DFT results

PBEsol gives PtF2 in Pa-3 a density of states within about 0.4 eV of the Fermi energy of 0.650 states/eV per atom. r2SCAN gives monoclinic ordered CdAlSi0.5Ge0.5O4F in C2 (-1.6% uniaxial strain along [010]) a theoretical E_g of 3.44 eV. HSE06 predicts that trigonal As2 B7 In1 P6 in P3m1 has a theoretical E_g of 0.00 eV. MACE-MPA-0 (machine-learned potential) predicts that monoclinic Hg1 Na1 Se1 in C2/m (-1% uniaxial strain along [001]) has a mean atomic volume of 31.5 A^3/atom. BEEF-vdW predicts that trigonal S4 Se2 Sn2 W1 in P3m1 has a formation energy of -0.23 eV per atom. MACE-MPA-0 (machine-learned potential) gives monoclinic Cd1 Cl4 Na2 in C2/m a formation energy of -1.58 eV per atom. PBEsol predicts that monoclinic ordered Zr0.5Ti1.5B in Cm has a mean atomic volume of 13.6 A^3/atom. PET-OMat-S (machine-learned potential) gives orthorhombic Al6 Ni5 in Immm a K_0 of 141 GPa. PET-MAD-S 1.6 (machine-learned potential) gives tetragonal Ca1 Ge1 Hg1 in P4/nmm a G_H of 22.39 GPa, a polycrystalline Young's modulus (Hill) of 58.25 GPa, a total energy with respect to the P63/mmc structure of 89.16 meV atom⁻¹, a ν_VRH of 0.301, a polycrystalline longitudinal sound velocity of 3.301 km s⁻¹ and a transverse acoustic velocity v_T in polycrystalline form of 1.762 km s⁻¹. PBEsol+U+SOC predicts that tetragonal Cl5 Mo1 O1 Rb2 in I4mm has a magnetic moment of 0.11 Bohr magnetons per atom. mBJ predicts that Cs4WO5 in I4 has a theoretical E_g of 4.63 eV. r2SCAN gives cubic Cu1 Ru1 Sc1 Sn1 in F-43m a density of states within about 0.2 eV of the Fermi energy of 0.651 states/eV per atom, a Fermi velocity averaged over the Fermi surface of 4.481 10⁵ m/s, a G_H of 41.22 GPa, a polycrystalline Young's modulus (Hill) of 113.0 GPa, an elastic modulus C11 of 169.8 GPa and an elastic modulus C12 of 132.3 GPa. HSE06 predicts that LuNi2 Laves phase in Fd-3m has a mean atomic volume of 14.6 A^3/atom. Experimentally, it has a volume of 14.81 Å³/atom (diffraction). WC gives monoclinic Br4 I2 K2 Ti1 in C2/m (remark: doubtful) a hole conductivity effective mass (directional harmonic mean) of 1.567 mₑ. SevenNet-l3i5 (machine-learned potential) gives rhombohedral F6 In1 Ir1 in R-3m a softest optical mode frequency at q = 0 (negative if unstable) of -41.61 1/cm. PET-OMat-S (machine-learned potential) gives cubic Fe4 Ti1 Zn1 in F-43m a softest optical mode frequency at q = 0 (negative if unstable) of 152.9 1/cm. HSE06 gives orthorhombic Pb1 Pt6 Ta1 in Amm2 (-0.5% biaxial strain in the (100) plane) a density of states within about 0.4 eV of the Fermi energy of 0.367 states/eV per atom. HSE06 predicts that hexagonal Ca1 S1 Se1 Zn1 in P63mc has a density of 3.300 g/cm³, a nearest-neighbor distance averaged over all atoms of 2.469 Å, an a-axis length of 4.263 Å, a lattice constant c of 13.84 Å and a mean bond length between the Ca site and its 4 nearest neighbours of 2.702 Å. PET-OMat-S (machine-learned potential) gives cubic Ba1 Nb1 O3 in Pm-3m (at 12 GPa) a polycrystalline longitudinal sound velocity of 7.090 km s⁻¹, a transverse acoustic velocity v_T in polycrystalline form of 3.783 km s⁻¹ and a Debye temperature Θ_D from the average sound velocity of 529.5 K. r2SCAN gives rhombohedral Cu3 Ni3 Ti2 in R32 a formation energy of -0.26 eV per atom. HSE06 predicts that Co2PtPd in Pmmm (on the lattice of Co2PtCu) has a density of states within about 0.2 eV of the Fermi energy of 0.443 states/eV per atom, a spin polarisation of the electronic states near the Fermi level of -45.18 % and a highest spin moment of any atom of 2.249 Bohr magnetons. r2SCAN gives monoclinic Bi1 La1 Na2 S4 in P2/m (on the lattice of LaAg2BiS4) a theoretical direct band gap of 2.484 eV. r2SCAN predicts that Zr2Si in I4/mcm has a mean atomic volume of 19.4 A^3/atom. Experimentally, it has a volume of 19.29 Å³/atom (diffraction). vdW-DF-C09 gives rhombohedral Cu4 Mg1 Ti3 in R-3m (remark: doubtful: it includes the strain energy of another functional's geometry) a formation energy of -0.04 eV per atom.